First-principles data

Within WC, Ga3PSb2 in Imm2, no. 44 is found to have a mean atomic volume of 25.6 Å3/atom.
WTiO5 in Pmc21, no. 26 (+1% equibiaxial strain in (001)) was studied in PET-OMAD-S (machine-learned potential), where its mean atomic volume equals 16.9 Å3/atom.
ZnCdMg2O4 in P3m1, no. 156 (P3m1-ordered, unlike-pair fraction 10%) was studied in SevenNet-0 (machine-learned potential), where its mean atomic volume equals 13.4 Å3/atom.
ZnMgO2 in Cm, no. 8 (-3% equibiaxial strain in (001)) was studied in rigid-ion Morse (force field), where its mean atomic volume equals 11.6 Å3/atom.
W2MoO9 in Cmmm was studied in PW91, where its mean atomic volume equals 15.4 Å3/atom.
Within Stillinger-Weber (force field), Hg3Cd5Te8 in Pm, no. 6 (Pm-ordered, unlike-pair fraction 46%) is found to have a mean atomic volume of 33.9 Å3/atom.
GaRhLi2 in F-43m, no. 216 was studied in SevenNet-l3i5 (machine-learned potential), where its mean atomic volume equals 13.6 Å3/atom. As measured, GaRhLi2 (F-43m) has a volume of 13.72 Å³/atom (diffraction).
Ti2CSi in Pmmn, no. 59 (pressurized to 3 GPa) was studied in r²SCAN, where its mean atomic volume equals 13.0 Å3/atom.
Within PET-MAD-S 1.6 (machine-learned potential), PtRhAl4 in P4/mmm (+3% uniaxial strain along [100]) is found to have a mean atomic volume of 17.4 Å3/atom.
NiCoFe2 in P4/mmm, no. 123 (-2% equibiaxial strain in (001)) was studied in PBEsol, where its mean atomic volume equals 10.9 Å3/atom.
tetragonal rutile SnO2 was studied in PBEsol, where its mean atomic volume equals 12.2 Å3/atom. As measured, SnO2 (P42/mnm) has a volume of 11.91 Å³/atom (diffraction).
Within r²SCAN+rVV10, Cd3MgCo2O6 in P31m (remark: not the ground state) is found to have a mean atomic volume of 13.8 Å3/atom.
VTa5C6 in P-3m1, no. 164 was studied in PBE, where its mean atomic volume equals 10.9 Å3/atom.
Within GFN1-xTB (tight binding), GaAlAs2 in Ima2, no. 46 is found to have a mean atomic volume of 22.8 Å3/atom.
Within MACE-MPA-0 (machine-learned potential), AgCo3W2 in R-3m, no. 166 is found to have a mean atomic volume of 13.3 Å3/atom.
Within rev-vdW-DF2, GeBi2Sb2Te7 in P-3m1, no. 164 ([11-20] axis strained uniaxially by -3%) is found to have a mean atomic volume of 32.0 Å3/atom.
α-cristobalite SiO2 in P41212, no. 92 was studied in MACE-MPA-0 (machine-learned potential), where its mean atomic volume equals 15.5 Å3/atom. Experiment gives it a volume of 14.40 Å³/atom (338 K, diffraction).
Within PET-MAD-S 1.6+D3(BJ) (machine-learned potential), Li3NaH8N4 in C2, no. 5 (pressurized to 3 GPa) (remark: doubtful: it relaxed to a cell whose proportions differ from the given one's by over 8%) is found to have a mean atomic volume of 7.6 Å3/atom.
Within MACE-MPA-0 (machine-learned potential), ZrNbO4 in P-4m2, no. 115 is found to have a mean atomic volume of 11.3 Å3/atom.
Within r²SCAN, Ti3AlC2 in P63/mmc is found to have a mean atomic volume of 12.7 Å3/atom.
Zn4SSe3 in P1 (Cm order with 42% unlike pairs) was studied in MACE-MPA-0+D3(BJ) (machine-learned potential), where its mean atomic volume equals 22.0 Å3/atom.
Within vdW-DF2, FeCl2 in R-3m (+1.5% biaxial strain in the (0001) plane) is found to have a mean atomic volume of 23.3 Å3/atom. When unstrained FeCl2 (R-3m) is measured, the volume is 21.91 Å³/atom (diffraction).
GaInSe2 in I222, no. 23 was studied in MACE-MPA-0 (machine-learned potential), where its mean atomic volume equals 26.7 Å3/atom.
Ta2CN in P4/nmm was studied in PBE, where its mean atomic volume equals 11.0 Å3/atom.
diamond cubic Sn was studied in PBEsol, where its mean atomic volume equals 35.0 Å3/atom. In the lab, it shows a volume of 34.19 Å³/atom (diffraction).
Be2Li2CTe in P4mm, no. 99 was studied in PW91, where its mean atomic volume equals 13.2 Å3/atom.
Within Tersoff (force field), SiGe in P63mc, no. 186 (-1.5% equibiaxial strain in (11-20)) is found to have a mean atomic volume of 20.8 Å3/atom.
2H-WTe2 in P63/mmc, no. 194 was studied in LDA, where its mean atomic volume equals 23.9 Å3/atom.
RuScGe in P-62m, no. 189 (-3.6% equibiaxial strain in (0001)) was studied in LDA, where its mean atomic volume equals 15.1 Å3/atom.
Rh4CuZnO8 in F-43m, no. 216 (-2.4% equibiaxial strain in (111)) was studied in PBE+U, where its mean atomic volume equals 11.0 Å3/atom.
RuPdGe2 in P21 (-1.2% biaxial strain in the (001) plane) was studied in PBE, where its mean atomic volume equals 15.0 Å3/atom.
Cd4N in Pm-3m, no. 221 was studied in PET-OMat-S (machine-learned potential), where its mean atomic volume equals 20.6 Å3/atom.